Crystal, Symmetry, System, Method, Ionization energy [eV], observed
SrLuCuS3, Cmcm, (130) surface, DFT-r2SCAN, 4.23, -
BaAu2SnS4 (011) surface, "C222_1, No. 20", -, DFT-r2SCAN, 5.87, -
BaAg2SnS4 (010) surface, "I222, No. 23", -, r²SCAN+rVV10, 5.56, -
ordered LiTe0.5S1.5 (100) surface, "P2_1/c, No. 14", -, DFT-r2SCAN, 5.69, -
ZnInSbTe, R3m, (11-20) surface, r²SCAN+rVV10, 5.02, -
half-Heusler LiMgSb (110) surface, -, -, DFT-r2SCAN, 4.60, -
MgSiAsP, I212121, (012) surface, DFT-r2SCAN, 5.42, -
Li2Ni4Si4O13 (001) surface, "P-1, No. 2", -, r²SCAN+U, 5.99, -
NiWO4 (010) surface, "Cmmm, No. 65", -, DFT-r2SCAN, 6.37, -
CaSnO3 (10-1) surface, "C2/m, No. 12", -, DFT-r2SCAN, 5.70, "CaSnO3 (Pnma): ionisation energy = 8.305 eV (film, 12 nm, in situ UPS)"
LiAlZrO4 (110) surface, "Imma, No. 74", -, DFT-r2SCAN, 5.80, -
BaCu2Se2 (103) surface, "I4/mmm, No. 139", -, DFT-r2SCAN, 3.71, -